Calculated properties

PET-OMAD-S (machine-learned potential) predicts that Sn3Si7 in R3m (-2% biaxial strain in the (0001) plane) has an E_strain of 8.468 meV atom⁻¹ and a mean biaxial stress (tension positive) of -2.892 GPa. WC predicts that a freestanding sheet of hafnium(IV) selenide has a heat of formation of -1.4 eV per atom. r²SCAN predicts that HfSe (hafnium selenide) in P-6m2, hexagonal has a crystal density of 11.12 g/cm³, a mean nearest-neighbour distance of 2.712 Å, a lattice parameter a of 3.512 Å, a unit-cell edge length c of 3.601 Å and a mean Se-site bond distance (CN = 6) of 2.712 Å. DFT-LDA predicts that germanium(II) selenide in P6₃/mmc, hexagonal (remark: doubtful: it includes the strain energy of another functional's geometry) has a total energy with respect to the NaCl-type structure of 79.99 meV atom⁻¹. GGA-PBE predicts that ordered Si₀.₅Ge₀.₁₂₅Sn₀.₃₇₅ in P2, monoclinic ((001)-plane biaxial strain: -3%, cell clamped out of plane) has a density of states N(E) averaged over approximately EF ± 0.2 eV of 0.042 states/eV per atom, an E_strain of 21.66 meV atom⁻¹ and a mean biaxial stress (tension positive) of -4.714 GPa. DFT-LDA gives ordered Zr₀.₂₅Ti₀.₇₅O₂ in Cmmm, orthorhombic an electron effective mass of 0.93 mₑ. rSCAN gives WSi₂C₃ in Imm2, orthorhombic a density of states N(E) averaged over approximately EF ± 0.2 eV of 0.410 states/eV per atom. GGA-PBE gives CoRuSi₂ (cobalt ruthenium silicide) in P4mm, tetragonal (at 6 GPa) a volume strain εV of -2.769 %. In the lab, PbTiO3 (P4mm) shows a volume of 12.63 Å³/atom (diffraction). PBE+U gives lead(II) titanate in Amm2, orthorhombic a cell volume per atom of 13 Å^3/atom. DFT-LDA predicts that ordered MgSn₀.₅Si₀.₅As₂ in I-4, tetragonal has a cell volume per atom of 25 Å^3/atom. PET-OMAD-S (machine-learned potential) predicts that Sr2Zr2As3Cl3 in Amm2 (remark: without LO-TO splitting) has a highest-frequency Γ mode without LO–TO splitting of 295 cm^-1. GGA-PBE gives polar orthorhombic hafnium(IV) oxide in Pca2₁, orthorhombic (strained +4.5% in shear between [100] and [010]) an electron effective mass of 1.81 mₑ. HSE predicts that a freestanding sheet of ordered Sn₀.₅Ge₀.₅Se (ε_biax = +4.8% in plane) (remark: doubtful) has a valence band maximum below the vacuum level of 5.6 eV. DFT-LDA gives ZrVSiGe in Pmm2, orthorhombic a lattice parameter a of 3.583 Å, a lattice parameter b of 7.247 Å, a unit-cell edge length c of 4.803 Å, a crystal density of 6.468 g/cm³ and a mean nearest-neighbour distance of 2.538 Å. GGA-PBE predicts that hcp Mg in P63/mmc (at 1 GPa) has a density of states N(E) averaged over approximately EF ± 0.2 eV of 0.425 states/eV per atom, a free-carrier plasma energy averaged over all directions of 7.747 eV, an ωp (basal plane) of 7.563 eV, a Drude plasma frequency for light polarized along c of 8.102 eV, a direction-averaged resistivity scaling figure of merit (ρ0λ) of 9.428 10⁻¹⁶ Ω m² and an ab-plane ρ × λ of 9.711 10⁻¹⁶ Ω m². In experiments on Bi2O3 (P-421c), the volume is 16.88 Å³/atom (diffraction). SevenNet-0 (machine-learned potential) gives bismuth sesquioxide in R-3c, rhombohedral a cell volume per atom of 17 Å^3/atom. GGA-PBEsol gives Si₄Ge₃C in P-43m, cubic a N(EF) of 0.057 states/eV per atom. GGA-PBE gives intermetallic RhCo₂Ni in Pmm2, orthorhombic (+2.4% [010] uniaxial strain) a cell volume per atom of 12 Å^3/atom. PBE+SOC predicts that Na₂CdSi (sodium cadmium silicide) in F-43m, cubic has a cell volume per atom of 21 Å^3/atom. SevenNet-0 (machine-learned potential) predicts that MgZnNF in P-6m2, hexagonal has a bulk modulus B of 114 GPa. r²SCAN gives gamma-HMnO2 in P21/c (+0.75% shear strain between [100] and [010]) a reciprocal of the direction-averaged inverse hole effective mass of 2.863 mₑ, a maximum local spin moment of 3.680 μB, an E_strain of 0.116 meV atom⁻¹ and a tangential stress of 0.516 GPa. r2SCAN+D3(BJ) predicts that ordered SnS₀.₆Se₁.₄ in Cm, monoclinic has an electron effective mass of 0.32 mₑ. GFN1-xTB (tight binding) gives AlB3N2P2 in Imm2 (remark: doubtful: it relaxed to a cell whose proportions differ from the given one's by over 8%) a reciprocal of the direction-averaged inverse hole effective mass of 0.533 mₑ. DFT-LDA gives ordered Si₀.₅Sn₀.₅ in P3m1, trigonal a G_VRH of 37.24 GPa, a Young's modulus (Voigt–Reuss–Hill average) of 93.60 GPa, a C11 of 118.6 GPa, a C12 of 41.24 GPa, a C13 of 29.67 GPa and a C33 of 139.3 GPa. GGA-PBEsol gives cubic perovskite barium metatitanate (remark: doubtful) a reciprocal of the direction-averaged inverse hole effective mass of 1.110 mₑ. MACE-MPA-0 (machine-learned potential) gives Ag₂TiWS₆ (silver titanium tungsten sulfide) in R3, rhombohedral (remark: without LO-TO splitting) a highest-frequency Γ mode without LO–TO splitting of 414 cm^-1. In experiments on unstrained Sb2Te3 (R-3m), the density is 6.57 g/cm³. In experiments on unstrained Sb2Te3 (tetradymite, R-3m), a = 4.25, c = 30.3 Å (298 K). PBE+D3(BJ) gives diantimony tritelluride in R-3m, rhombohedral ((0001) biaxial strain, ε = -1%) a lattice parameter a of 4.231 Å, a unit-cell edge length c of 30.13 Å, a crystal density of 6.677 g/cm³, a mean nearest-neighbour distance of 3.025 Å, a d_min(Sb–first shell) of 2.996 Å and a longest Sb–neighbour distance in the first coordination sphere of 3.142 Å. LAK predicts that CoRhPdSn in F-43m (at 15 GPa) has a theoretical energy band gap of 0.0 eV. PBEsol+D3 predicts that cubic cesium thallium trichloride in Fm-3m, cubic ([111] axis strained by +3%, remaining dimensions unchanged) has an electron effective mass of 0.20 mₑ. MACE-MPA-0 (machine-learned potential) predicts that intermetallic Ni₂CuAl₂ in P3m1, trigonal has a minimum optical phonon frequency ω_min at the Γ point (imaginary modes negative) of 130.0 cm^-1. PW91 gives intermetallic Fe₂RhCo in Cmmm, orthorhombic a density of states N(E) averaged over approximately EF ± 0.2 eV of 0.931 states/eV per atom, a spin polarisation near the Fermi level of -62.12 % and a maximum local spin moment of 2.930 μB. AM05 predicts that HfNb₃S₈ (hafnium niobium sulfide) in I-42m, tetragonal (remark: doubtful: it includes the strain energy of another functional's geometry) has a heat of formation of -0.8 eV per atom.